Computed values

We ran vdW-DF3-opt2 on demicheleite-(Cl) (BiSCl) and found that its cell parameter a is 7.780 Å, its unit cell dimension b is 3.995 Å and its lattice constant c is 9.856 Å. Experiment gives it a = 7.751, b = 3.995, c = 9.992 Å (diffraction, on the paper's own axes).
We ran r²SCAN0 on PdCrO₂ delafossite and found that its ΔEf is -1.83 eV atom⁻¹.
When β′-CuZn is calculated with r²SCANh, the TD is 321 K. In experiments on it, the Debye temperature is 299 K.
We ran revPBE on Mn₃B₄ [No. 71] and found that its magnetic moment is 0.31 μ_B/atom.